Simulation summary

When ScInSe₃ (space group P6₃/mmc) is calculated with PBEsol0, the computed direct band gap is 1.488 eV. When zinc germanium dinitride (space group R3m) is calculated with HSEsol, the computed band gap is 0.24 eV. When ZnGeN2 (orthorhombic, Pna21) is measured, the band gap is 3.3 eV (direct). We ran DFT (PBEsol) on MoW₂O₉ (space group Cmmm) (+2% biaxial strain parallel to (010)) and found that its distance from tungsten to the furthest atom in its first coordination sphere is 1.936 Å and its εzz (z normal to the (010) plane) is -0.628 %. We ran PW91 on ZrHf₃O₈ (space group P4̄2m) (-0.5% biaxial strain parallel to (001)) and found that its computed direct band gap is 4.557 eV. We ran DFT (PBEsol) on AlGaSc₂O₆ (space group Cm) and found that its volume is 10.9 Å3/atom. We ran DFT (PBEsol) on anatase (titanium(IV) oxide) (uniaxial strain ∥ [110]: +1%) and found that its frequency of the lowest Γ-point optical mode (negative values denote imaginary frequencies) is 131.9 1/cm. We ran DFT (PBEsol) on CuCo (space group Pmmn) (in the unit cell of PtCu) and found that its mean bond length between the Co site and its 12 nearest neighbours is 2.651 Å. We ran HSE06@PBE on hafnium zirconate (space group P4̄m2) (ε = +1.6% along [110], all other strain components zero) and found that its computed band gap is 6.12 eV. We ran MEAM (force field) on Ni₂CoMn (space group Pmm2) and found that its volume is 11.3 Å3/atom. We ran PW91 on Al₃GaO₆ (space group R3̄) (ordering with R3̄ symmetry, 12% of pairs unlike) (remark: doubtful: it includes the strain energy of another functional's geometry) and found that its formation energy per atom is -2.73 eV/atom. We ran DFT-LDA on CaZrMn2Co2 (space group Imm2) and found that its magnetic moment per atom is 0.63 Bohr magnetons per atom. We ran DFT (PBEsol) on MoW₃ (space group P2/m) (under +4.5% shear between [001] and [010]) and found that its strain energy is 14.79 meV/atom and its τ_shear is 6.498 GPa. We ran MACE-MPA-0 (machine-learned potential) on AgCo₂ (space group I4/mmm) (-3.6% biaxial strain parallel to (001)) and found that its volume is 13.2 Å3/atom. When CoMnLa (space group Imma) (+1.5% biaxial strain parallel to (001)) is calculated with DFT (PBE), the distance from lanthanum to the furthest atom in its first coordination sphere is 3.361 Å and the εzz (z normal to the (001) plane) is -1.714 %. We ran MACE-MPA-0 (machine-learned potential) on hafnium(IV) silicate (space group P321) and found that its volume is 20.6 Å3/atom. In the lab, HfSiO4 (I41/amd) shows a volume of 10.73 Å³/atom (diffraction). When Be₂KBO₃F₂ (space group R3̄c) (uniaxial strain ∥ [0001]: +1.2%) is calculated with DFT (PBEsol), the average lateral strain is -0.072 %.